{"compound": "ordered Au2Sn0.5Si0.5Sb", "space_group": "#74", "method": "HSE06 hybrid DFT", "E_form [eV atom⁻¹]": 0.08}
{"compound": "Pt2Pd3Zn2", "space_group": "#12", "method": "MACE-MPA-0 (machine-learned potential)", "E_form [eV atom⁻¹]": -0.34}
{"compound": "NiV2F12", "space_group": "#2", "method": "rVV10", "E_form [eV atom⁻¹]": -2.64}
{"compound": "Ti2CoNi3Al10", "space_group": "#38", "method": "MACE-MPA-0 (machine-learned potential)", "E_form [eV atom⁻¹]": -0.52}
{"compound": "Ni7Ge2Si", "space_group": "#139", "method": "r2SCAN meta-GGA", "E_form [eV atom⁻¹]": -0.25}
{"compound": "ordered In0.625Ga0.375Se0.75S0.25", "space_group": "#156", "method": "PET-OMat-S+D3(BJ) (machine-learned potential)", "E_form [eV atom⁻¹]": -0.53}
{"compound": "RuGa2", "space_group": "#70", "method": "PET-OMat-S+D3(BJ) (machine-learned potential)", "E_form [eV atom⁻¹]": -0.41, "lab value": "formation enthalpy -123 kJ/mol (give or take 0.017, by direct synthesis calorimetry)"}
{"compound": "Ag5AuGe2", "space_group": "#38", "method": "DFT (PBEsol)", "E_form [eV atom⁻¹]": 0.05}
{"compound": "Cu2AgInP2O8", "space_group": "C2/m", "method": "GAM", "remark": "doubtful: it includes the strain energy of another functional's geometry", "E_form [eV atom⁻¹]": -1.39}
{"compound": "ordered Hf0.5Ti0.5S2", "space_group": "#4", "method": "BLYP", "remark": "doubtful: it includes the strain energy of another functional's geometry", "E_form [eV atom⁻¹]": -1.37}
{"compound": "SrPd2GaSi", "space_group": "#129", "method": "HSE06 hybrid DFT", "remark": "doubtful: it includes the strain energy of another functional's geometry", "E_form [eV atom⁻¹]": -0.81}
{"compound": "In2S3", "space_group": "#44", "method": "HSE06 hybrid DFT", "E_form [eV atom⁻¹]": -0.65, "lab value": "In2S3 (I41/amd): formation enthalpy -355.8 kJ/mol (298 K)"}
{"compound": "LaVO4", "space_group": "P21/c", "method": "DFT-LDA", "remark": "doubtful: it includes the strain energy of another functional's geometry", "E_form [eV atom⁻¹]": -3.27}
{"compound": "AlBN2", "space_group": "Pc", "method": "DFT (PBEsol)", "E_form [eV atom⁻¹]": -1.17}
{"compound": "Mo2PtC", "space_group": "#164", "method": "r2SCAN+SOC", "E_form [eV atom⁻¹]": -0.17}
{"compound": "Ta2Te3", "space_group": "C2/m", "method": "r2SCAN+D3(BJ)", "E_form [eV atom⁻¹]": -0.41}
{"compound": "WCr4", "space_group": "#87", "method": "DFT-LDA", "remark": "doubtful: it includes the strain energy of another functional's geometry", "E_form [eV atom⁻¹]": 0.09}
{"compound": "TiMoSi4", "space_group": "#12", "method": "r2SCAN meta-GGA", "E_form [eV atom⁻¹]": -0.32}
{"compound": "CoAsO4", "space_group": "C2/m", "system": "sheet, 1 layer", "method": "rVV10", "E_form [eV atom⁻¹]": -1.13}
{"compound": "SrNi2Ga2", "space_group": "#70", "method": "r2SCAN meta-GGA", "E_form [eV atom⁻¹]": -0.41}
{"compound": "Sc7Ge2Te2", "space_group": "#44", "method": "PET-OMat-S (machine-learned potential)", "E_form [eV atom⁻¹]": -0.82}
{"compound": "Nb2VRu6Zn3", "space_group": "#71", "method": "AM05", "remark": "doubtful: it includes the strain energy of another functional's geometry", "E_form [eV atom⁻¹]": -0.21}
{"compound": "CoGa2", "space_group": "#123", "method": "PET-OMat-S (machine-learned potential)", "E_form [eV atom⁻¹]": -0.27}
{"compound": "Y2Cu2Ga", "space_group": "Cmmm", "method": "DFT (PBEsol)", "E_form [eV atom⁻¹]": -0.41}